Calculated properties

In the lab, Ti5Ge3 (P63/mcm) shows a formation enthalpy of -558.4 kJ/mol (powder, 298 K, Knudsen effusion mass spectrometry). When hexagonal Ti5Ge3 (P63/mcm, hexagonal) is calculated with r2SCAN, the formation enthalpy is -0.75 eV per atom.
We ran r2SCAN on the (112) tetragonal FePt6Zn surface (P4/mmm, tetragonal) and found that its work function Φ is 5.26 eV.
In the lab, BaN2 (C2/c) shows a formation enthalpy of -41 kcal/mol, or -0.593 eV/atom (298 K). We ran r2SCAN on monoclinic barium diazenide (C2/c, monoclinic) and found that its formation enthalpy is -0.68 eV per atom.
In the lab, MnIr (P4/mmm) shows a volume of 13.53 Å³/atom (diffraction). We ran r2SCAN on L10 MnIr (P4/mmm, tetragonal) and found that its mean atomic volume is 13.6 Å³ per atom.
When tetragonal HfTiN2 (P4/mmm, tetragonal) is calculated with r2SCAN, the total magnetic moment per atom is 0.00 Bohr magnetons per atom.
When cubic K6CdF8 (Fm-3m, cubic) is calculated with HSE06, the calculated minimum direct band gap is 6.85 eV.
We ran r2SCAN on the (11-26) hexagonal TaNb2B6 surface (P6/mmm, hexagonal) and found that its work function Φ is 4.28 eV.
When hexagonal ScMn6AlGe5 (P-6m2, hexagonal) is calculated with r2SCAN, the G is 96 GPa and the E-modulus is 228 GPa.
We ran diffusion Monte Carlo on cohesion (with LDA's fixed nodes, against r2SCAN) on monoclinic Sr2Mg2P3 (C2/m, monoclinic) and found that its diffusion Monte Carlo correction to the cohesive energy is -0.07 eV per atom.
When Rh3CuZn4 (I4/mmm) is calculated with r2SCAN, the G is 73 GPa and the E-modulus is 192 GPa.
When tetragonal EuCu2O4 (I41/a, tetragonal) is calculated with r2SCAN, the formation enthalpy is -1.65 eV per atom.
When monoclinic NaBaBO3 (C2/m, monoclinic) is calculated with r2SCAN, the density ρ is 4.50 g/cm3, the energy relative to the most stable decomposition products is -36 meV/atom and the E_coh is 5.71 eV per atom.